Simulation summary

Within DFT-HSE06, Mg3CdS4 (space group P-43m) is found to have a calculated minimum direct energy gap of 3.81 eV. Within DFT-HSE06, Mg5Te4S (space group I-4) is found to have a calculated minimum direct energy gap of 3.30 eV. Within DFT-HSE06, Rb2PdP2 (space group Cmcm) is found to have a calculated minimum direct energy gap of 2.02 eV and a calculated band gap including spin-orbit coupling of 1.77 eV. Within DFT-HSE06, KCu7S4 (space group P1) is found to have a calculated minimum direct energy gap of 1.46 eV. CsMgF3 (space group Pm-3m) was studied in DFT-HSE06, where its calculated minimum direct energy gap equals 9.09 eV. hexagonal BiPO4 (space group P3121) was studied in DFT-HSE06, where its calculated minimum direct energy gap equals 5.87 eV. Sr2VN3 (space group C2/c) was studied in DFT-HSE06, where its calculated minimum direct energy gap equals 2.53 eV and its calculated band gap including spin-orbit coupling equals 2.53 eV. Within DFT-HSE06, GaBF4 (space group I-42m) is found to have a calculated minimum direct energy gap of 6.23 eV. CuScSeS (space group P3m1) was studied in r2SCAN+rVV10, where its calculated minimum direct energy gap equals 1.64 eV. Sn2SiS6 (space group Ibam) was studied in DFT-HSE06, where its calculated minimum direct energy gap equals 2.91 eV and its calculated band gap including spin-orbit coupling equals 2.70 eV. ZnGa2GeN4 (space group Pmn21) was studied in DFT-r2SCAN, where its calculated minimum direct energy gap equals 2.27 eV. Experimentally, ZnGa2GeN4 (alloy, P63mc) has a band gap of 3.02 eV. HgZnSeS (space group R3m) was studied in DFT-HSE06, where its calculated minimum direct energy gap equals 1.17 eV, its D_calc equals 6.39 g/cm3 and its decomposition energy (negative if stable) equals 69 meV per atom. LiAlS2 (space group I-42d) was studied in DFT-HSE06, where its calculated minimum direct energy gap equals 4.60 eV, its D_calc equals 2.05 g/cm3 and its decomposition energy (negative if stable) equals -81 meV per atom. CdC6O4N2H2 (space group P21/c) was studied in DFT-HSE06, where its calculated minimum direct energy gap equals 3.76 eV. Within DFT-HSE06, Hg2CdO2(SeO4) (space group P-1) is found to have a calculated minimum direct energy gap of 2.73 eV and a calculated band gap including spin-orbit coupling of 2.66 eV. CdCN2 (space group R-3m) was studied in DFT-HSE06, where its calculated minimum direct energy gap equals 3.68 eV, its calculated band gap including spin-orbit coupling equals 3.65 eV, its D_calc equals 4.75 g/cm3 and its decomposition energy (negative if stable) equals 99 meV per atom.